DFT results

Compound & Space group & Case & Method & Remark & Result & experiment \\
\hline
Sc2LaSi6 & P6/mmm & - & AM05+SOC & doubtful: it includes the strain energy of another functional's geometry & formation energy -0.52 eV/atom & - \\
Bi2Ga2STe5 & R3m & - & r2SCAN+rVV10 & - & formation energy -0.24 eV/atom & - \\
monoclinic Ba₂CaGeTe₄ & P2/m, no. 10 & - & r2SCAN & - & hole mass (harmonic mean over directions) 0.500 m_e & - \\
InP & - & - & PBEsol & without LO-TO splitting & highest zone-center phonon 296 cm-1 & highest zone-centre phonon = 306.9 cm⁻¹ (zinc blende (B3), confocal micro-Raman) \\
ferroelectric LiNbO₃ & - & +1.2% shear strain between [0001] and [1-100] & HISS & - & theoretical smallest direct gap 5.833 eV & unstrained LiNbO3 (R3c): smallest direct gap = 3.8 eV (single crystal, optical absorption) \\
hexagonal Nb₂NiAl₃ & P6₃/mmc, no. 194 & - & vdW-DF-cx & - & volume 14.8 Å³/atom & - \\
triclinic Be₃ZnCd₂S₄Se₂ & P1, no. 1 & - & r2SCAN & - & density 4.344 g/cm³; mean distance to the nearest neighbour 2.230 Å; lattice constant a 6.110 Å; lattice constant b 6.541 Å; lattice constant c 6.627 Å; mean distance from Be to its 4 nearest neighbours 2.164 Å & - \\
orthorhombic ZrNbNiSi₃ & Amm2, no. 38 & - & r2SCAN & - & density of states within about 0.2 eV of the Fermi level 0.492 states/eV per atom & - \\
In2AlGaSe4 & I-42m & - & rSCAN & doubtful: it includes the strain energy of another functional's geometry & formation energy -0.69 eV/atom & - \\
cubic NaBaLaWO₆ & F4̄3m, no. 216 & - & MS1 & - & formation energy -2.69 eV/atom & - \\
monoclinic Pb₂Sn₂Se₂TeS & Cm, no. 8 & - & r2SCAN & - & highest zone-centre vibration of the computed cell 179.9 cm⁻¹; energy of mixing from PbSnSeTe and PbSnSeS in the C2/m structure 3.734 meV/atom & - \\
cubic Fe₃Si & Fm3̄m, no. 225 & -2.4% uniaxial strain along [001] & PET-OMat-S (machine-learned potential) & without LO-TO splitting & highest zone-center phonon 343 cm-1 & - \\